Compound; Space group; Case; Theory; Remark; Result; experiment
tetragonal NiFe4; I4/m, no. 87; (110) face, 4.4 Å film; DFT-PBEsol; -; γ_surf 3.01 J/m²; -
YAl3In2N6; P3m1; O substituting for N (site 1 of 6), 1 in 24; DFT-PBEsol; doubtful; "total magnetic moment per cell 0.111 μB; maximum spin magnetic moment on a single atom 0.008 μB"; -
monoclinic Ga2S3; Cc; (010) surface, 12.8 Å film; HSE06@PBE; -; ionization potential 6.61 eV; -
tetragonal Al5CuW2; P4/mmm, no. 123; -; DFT-PBEsol; -; electronic density of states near the Fermi level (within about 0.4 eV) 0.163 states/eV per atom; -
orthorhombic SnCu2Ag; Pmmn, no. 59; (100) face, 6.6 Å film; PW91; doubtful: it includes the strain energy of another functional's geometry; γ_surf 0.83 J/m²; -
cubic nickel; Fm-3m, no. 225; (001) face, 5.2 Å film; DFT (LDA); -; work function 5.06 eV; work function 5.22 eV ((001) face)
rhombohedral TiWZr3C5; R3m, no. 160; -; SevenNet-l3i5 (machine-learned potential); -; bulk modulus B_0 257 GPa; -
rhombohedral KRbH2; R-3m, no. 166; (11-20) face, 8.3 Å film; DFT-r2SCAN; -; calculated energy gap 2.95 eV; -
tetragonal In2Zn; I4/mcm, no. 140; (101) face, 4.4 Å film; PET-OMat-S (machine-learned potential); -; γ_surf 0.45 J/m²; -
trigonal AlIn2As2Sb; P3m1, no. 156; (11-20) face, 6.5 Å film; DFT-PBE; doubtful: it includes the strain energy of another functional's geometry; γ_surf 0.40 J/m²; -
pyrite-type tin dioxide; -; (001) face, 10.2 Å film; HSE06@PBE; -; calculated energy gap 2.03 eV; bulk SnO2 (P42/mnm): band gap 3.6 eV (300 K, optical)
stishovite (SiO2); P42/mnm; (001) surface, 5.3 Å film; r²SCAN+D3(BJ); -; conduction band minimum below the vacuum level 3.07 eV; SiO2 (phase not stated): electron affinity 0.9 eV
monoclinic In6As2Sb3P; Cm, no. 8; -; DFT-PBE; -; V/N 26.8 A^3/atom; -
B20 nickel monosilicide; -; (001) face, 11.3 Å film; DFT-r2SCAN; -; work function 4.80 eV; NiSi (Pnma): work function 4.82 eV
manganese antimonide; -; (10-10) slab, about 10 Å thick; DFT-PBEsol; -; calculated energy gap 0.00 eV; -
monoclinic manganese molybdate; P2/c, no. 13; (001) face, 7.1 Å film; DFT-r2SCAN; "not the ground state; doubtful: it includes the strain energy of another functional's geometry"; γ_surf 0.99 J/m²; -